DFT-r2SCAN run on Hf3ZrMo2Si4 (space group Amm2, #38) finished: volume = 16.7 Å³/atom
MACE-MPA-0 (machine-learned potential) run on CdZnO2 (space group P1, #1) finished: volume = 14.5 Å³/atom
DFT-PBEsol run on YAl5N6 (space group P2/m, #10) finished: volume = 9.4 Å³/atom
DFT-r2SCAN run on Ag2V3S6Te (space group P-62m) finished: volume = 17.8 Å³/atom [measured: volume 17.74 Å³/atom (293 K, diffraction)]